Simulation summary

| compound | space group | case | method | remark | computed band gap [eV] | experimental value |
|---|---|---|---|---|---|---|
| ordered Hf$_{0.25}$Zr$_{0.75}$O$_{2}$ | No. 1 | - | GLLB-SC | - | 7.02 | - |
| K$_{3}$BBi$_{2}$ | No. 15 | - | DFT-HSE06 | - | 1.20 | - |
| ordered Cd$_{0.4}$Hg$_{0.6}$S | No. 160 | - | DFT-PBEsol | - | 0.00 | - |
| Ca2Sc3Se6 | C2/m | - | HISS | - | 0.00 | - |
| MgRb$_{2}$IBr$_{3}$ | No. 71 | - | DFT-HSE06 | - | 4.38 | - |
| CuInSbSe4 | Imma | - | DFT-HSE06 | - | 0.00 | - |
| ZrTiS4 | I-4 | - | DFT-PBEsol | - | 1.51 | - |
| C$_{6}$F$_{6}$ | No. 14 | - | HSE06+D3(BJ) | - | 4.66 | C6F6 (fluorographene): optical gap 3.1 eV (fluorinated graphene paper, approximate, optical transmission) |
| SnSi$_{5}$ | No. 155 | on the lattice of GeSi5 | WC | doubtful: the gap is so narrow that the bands may be crossed or inverted | 0.10 | - |
| Pu4BiSb3 | Pm-3m | - | PBEsol+SOC | - | 0.00 | - |
| ZrCu$_{2}$Te$_{3}$ | No. 11 | - | HSE06+D3(BJ) | doubtful | 0.38 | - |
| MnC₂N₂S₂ | C2/m | 120° spin spiral | rev-vdW-DF2 | - | 0.91 | MnC2N2S2 (C2/m): band gap 4.2 eV (powder, diffuse reflectance) |
| Ru$_{6}$TiGe$_{6}$ | No. 191 | on the lattice of TiCo6Ge6 | DFT-HSE06 | - | 0.00 | - |
| ScTe$_{2}$ | No. 71 | +0.5% uniaxial strain along [010] | MS-B86bl | - | 0.00 | - |
| Li$_{2}$TeS$_{4}$ | No. 121 | - | DD-RSH-CAM | - | 3.41 | - |
| Si$_{2}$CN$_{4}$ | No. 41 | +0.5% uniaxial strain along [010] | DD-RSH-CAM | - | 7.41 | - |
| In$_{2}$S$_{2}$Te | No. 160 | -0.75% uniaxial strain along [0001] | DFT (LDA) | - | 0.00 | - |
| FeMn$_{5}$Ni$_{6}$ | No. 12 | - | PBEsol+DMFT | - | 0.00 | - |
| ordered Ba$_{0.5}$Sr$_{0.5}$TiSn$_{2}$O$_{6}$ | No. 107 | +1% biaxial strain in the (001) plane | DFT-PBEsol | - | 1.30 | - |
| Y$_{2}$NP | No. 129 | at 2 GPa | TM | - | 0.00 | - |
| CsSnSb | P63mc | - | DFT-r2SCAN | - | 0.42 | - |
| ordered Ba$_{1.5}$Sr$_{0.5}$NiAsO$_{6}$ | No. 115 | - | AM05 | - | 0.00 | - |
| Ga5P2AsSb2 | I-4m2 | -2% biaxial strain in the (001) plane | DFT-r2SCAN | - | 0.69 | - |
| MgAgZn2Se4 | P1 | - | DFT-HSE06 | - | 0.00 | - |